Computed values

Calculations on a neutral Ge vacancy (site 3 of 3) in Ge3Si3N8 [Pm] (28-atom cell) with PBEsol yield a net spin moment of the cell of 4 μB and a largest spin moment on one atom of 0.639 μB. Calculations on Al1 O4 P1 [P21] with PBE (remark: doubtful) yield a mean distance to the nearest neighbour of 1.568 Å. Calculations on vanadium on the Ti site in O4 Si1 Ti1 [I41md] (x_V = 25%) with PBE+U yield a net spin moment of the cell of 1 μB and a largest spin moment on one atom of 1.035 μB. With PBEsol, we obtain for C3 Ge2 Sn3 [Cmm2] a density of states within about 0.4 eV of the Fermi level of 0.336 states/eV per atom. Calculations on a freestanding sheet of S6 Sn2 Zr1 with PBE yield an ionization energy of 6.6 eV. Calculations on Sb on the Te site (site 8 of 8) in Mo2 Sn1 Te8 W1 [Pm] (1 of 16 replaced) with PBE+D3(BJ) yield a density of states within about 0.4 eV of the Fermi level of 0.478 states/eV per atom. Calculations on zinc-blende GaP [F-43m] with WC yield a hole mass (harmonic mean over directions) of 0.202 m_e. In the lab, it shows a hole mass of 0.5 m_e (298 K). With rVV10, we obtain for a freestanding sheet of 3R-MoSSe (N = 2 layers) (remark: doubtful) an ionization energy of 4.5 eV. With PET-MAD-S 1.6+D3(BJ) (machine-learned potential), we obtain for Li1 Mo1 Na1 O6 Ti1 [R3] a volume of 11 Å³ per atom. With SCAN, we obtain for Ge1 Si5 [C2/m] (remark: doubtful: it includes the strain energy of another functional's geometry) a formation energy of 0.0 eV per atom. Calculations on a (001)-oriented rutile HfO2 surface (t_film = 9.6 Å) with WC yield a calculated smallest direct gap of 4.004 eV. Experimentally, bulk HfO2 (phase not stated) has a smallest direct gap of 5.9 eV. Calculations on a sheet of Bi2Sb2STe5 [Pm] (3 layers) with PBE+D3(BJ) (remark: doubtful) yield an ionization energy of 5.2 eV. With SevenNet-l3i5 (machine-learned potential), we obtain for ordered In0.25Ga0.75As0.25P0.25Sb0.5 [Cm] a volume of 27 Å³ per atom. Calculations on a (110)-oriented B1 ZrC surface (t_film = 9.9 Å) with r2SCAN yield a work function of 3.1 eV. In the lab, ZrC (Fm-3m) shows a work function of 3.5 eV. With MS2, we obtain for the (11-20) surface of Al2GaNP2 [P3m1] (7.3 Å film) an electron affinity of 4.1 eV. With HSE06@PBE, we obtain for a freestanding sheet of ordered W0.5Mo0.5Te2 [Pmmn] (N = 2 layers) a calculated band gap of 1.4 eV.